Calculated properties

ordered Sr0.5Ca0.5CuO2 (No. 123) (+1% biaxial strain in the (001) plane) was studied in DFT-PBE, where its volume equals 13.3 Å³ per atom.
Na2TaNbO6 (R3) (-0.5% uniaxial strain along [0001]) was studied in DFT-PBE, where its volume equals 12.2 Å³ per atom.
Within DFT-PBE, RuCu (No. 166) is found to have a volume of 13.1 Å³ per atom.
ordered In0.5Ga0.5Te (No. 23) was studied in DFT-PBE, where its volume equals 31.2 Å³ per atom.
ordered W0.75Mo0.25Se2 (No. 25) was studied in rev-vdW-DF2, where its volume equals 20.6 Å³ per atom.
Within DFT-PBEsol, rhombohedral BiFeO3 (R3c) (+0.75% biaxial strain in the (0001) plane) is found to have a volume of 12.2 Å³ per atom. In experiments on unstrained BiFeO3 (R3c), the volume is 12.40 Å³/atom (10 K, diffraction).
Within DFT-r2SCAN, CuPt-type Ga0.5In0.5As is found to have a volume of 25.6 Å³ per atom.
WTiS3Te (No. 156) was studied in r²SCAN+D3(BJ), where its volume equals 20.5 Å³ per atom.
Within rigid-ion Morse (force field), GeTiO4 (No. 149) (+0.5% biaxial strain in the (0001) plane) (remark: doubtful) is found to have a volume of 22.1 Å³ per atom.
W2MoReSe8 (No. 6) (+1.2% uniaxial strain along [100]) was studied in PBE+D3(BJ), where its volume equals 20.4 Å³ per atom.
Within GFN1-xTB (tight binding), W2MoVS8 (Pmm2) (+0.75% biaxial strain in the (010) plane) is found to have a volume of 16.9 Å³ per atom.
Within DFT-r2SCAN, LiAuO (No. 70) (at 20 GPa) is found to have a volume of 10.8 Å³ per atom.
Within PET-OMat-S (machine-learned potential), CaLa4HgSe8 (I-4) is found to have a volume of 26.8 Å³ per atom.
Within DFT-PBEsol, PbSb2O6-type CaSb2O6 (P-31m) is found to have a volume of 13.4 Å³ per atom. In experiments on it, the volume is 13.27 Å³/atom (294 K, diffraction).
WRh (No. 221) was studied in rev-vdW-DF2, where its volume equals 15.1 Å³ per atom.
Within GFN1-xTB (tight binding), ordered GaP0.4As0.6 (No. 8) is found to have a volume of 23.3 Å³ per atom.
Within MACE-MPA-0 (machine-learned potential), KLaZr2O6 (I-42m) is found to have a volume of 14.3 Å³ per atom.
GeSiCSn (No. 156) was studied in PET-MAD-S 1.6 (machine-learned potential), where its volume equals 18.5 Å³ per atom.
Within SevenNet-l3i5 (machine-learned potential), ordered In0.5Ga0.25Al0.25Sb (No. 25) (+1% biaxial strain in the (001) plane) is found to have a volume of 33.4 Å³ per atom.
Within PBEsol+SOC, BaSrTi2O6 (R3m) is found to have a volume of 12.2 Å³ per atom.
ordered Ge0.5Sn0.5Se0.5Te0.5 (No. 187) was studied in r²SCAN+rVV10, where its volume equals 34.3 Å³ per atom.
Within SevenNet-0 (machine-learned potential), Nb2Se5 (I4/mmm) is found to have a volume of 40.9 Å³ per atom.
Within PET-OMat-S (machine-learned potential), TaGeSi (No. 43) (+1.5% uniaxial strain along [100]) is found to have a volume of 15.7 Å³ per atom.
Li3Te4TaO12 (No. 1) (-2.25% biaxial strain in the (001) plane) was studied in DFT-PBE, where its volume equals 14.2 Å³ per atom.